DFT results

Compound; Space group; Case; expt.; Method; Remark; Result
RbFePdF6; F-43m; -; -; r2SCAN+U; -; "ρ 4.32 g/cm^3; energy relative to competing phases 16 meV per atom"
Y12Ga7; Im-3; -; -; r2SCAN; -; "ρ 5.07 g/cm^3; energy relative to competing phases 131 meV per atom; E_coh per atom 4.12 eV per atom; DOS at E_F 0.70 per eV per atom"
TmPt; Pm-3m; -; -; PBE; -; "ρ 14.75 g/cm^3; energy relative to competing phases 54 meV per atom; DOS at E_F 0.51 per eV per atom"
MnNiSi; P-62m; -; -; r2SCAN; -; average volume per atom 12.1 Å^3/atom
ordered Hf0.5Ti0.5O2; I4_1/a; -; Hf0.5Ti0.5O2 (Pbcn): density 7.21 g/cm³; r2SCAN; -; "ρ 7.57 g/cm^3; energy relative to competing phases 19 meV per atom; E_coh per atom 7.28 eV per atom"
NiH; Fm-3m; -; -; PBEsol; -; "ρ 8.02 g/cm^3; DOS at E_F 0.38 per eV per atom"
NaHgTlBi; Pmmm; -; -; r2SCAN; -; enthalpy of formation -0.15 eV per atom
TiTaCo4Ge2; P4/mmm; -; -; r2SCAN; -; net magnetization 0.62 μB per atom
PbFeO3; Pm-3m; -; -; r2SCAN; the magnetic order is undecided; net magnetization 0.80 μB per atom
Tl2LuYO4; P3m1; -; -; HSE06+D3; -; enthalpy of formation -2.51 eV per atom
LuPaPt2; Pmc2_1; -; -; r2SCAN; -; average volume per atom 21.4 Å^3/atom
Ba2La2Mn4O11; Pmmm; double counting: following, kelvin: 600; -; PBEsol+DMFT at 600 K; -; share of the density of states projected onto magnetic ions at the poorer edge of that gap 58 %
Ho2Cu3AuSi4; P-4m2; -; -; r2SCAN; -; "ρ 8.58 g/cm^3; DOS at E_F 0.19 per eV per atom"
KMgP; P4/nmm; -; -; r2SCAN; -; enthalpy of formation -0.81 eV per atom
Mn3ReO6; Pc; -; Mn3ReO6 (P21/c): ordered moment 4.5 μB (for Mn, 10 K, powder neutron diffraction); r2SCAN; -; "site magnetic moment (max.) 4.02 μ_B; μ_0M_s 0.00 T; min(E_non-FM) − E_FM -53 meV per magnetic atom"
Cu2ThO4; I41/a; -; -; r2SCAN; -; "ρ 8.44 g/cm^3; energy relative to competing phases 80 meV per atom; E_coh per atom 5.74 eV per atom"
Nb6Rh; Cmmm; -; -; PBE; -; calculated band-gap energy 0.00 eV
Y2Mn3Cu; R-3m; -; -; r2SCAN+rVV10; -; increase in the magnetic moments when the cell volume grows by 1% 0.72 %
SrAgAs; P6_3/mmc; -; -; HSE06 with spin-orbit coupling; -; calculated band-gap energy 0.36 eV
Sr2Ir5B4; Fmmm; -; -; r2SCAN; -; net magnetization 0.00 μB per atom
K2PdBi2; Cmcm; -; -; r2SCAN+rVV10; -; enthalpy of formation -0.46 eV per atom
GdPt2Cd7; Pmmm; -; -; r2SCAN; the magnetic order is undecided; "site magnetic moment (max.) 7.02 μ_B; μ_0M_s 0.00 T; absolute value of the spin polarization at E_F 0.0 %; min(E_non-FM) − E_FM -3 meV per magnetic atom"
Tl2SnTeO6; P-31c; -; -; r2SCAN; -; average volume per atom 18.4 Å^3/atom
LuHBr2; P6_3/mmc; -; -; r2SCAN+rVV10; -; "ρ 6.67 g/cm^3; energy relative to competing phases -33 meV per atom; E_coh per atom 4.14 eV per atom"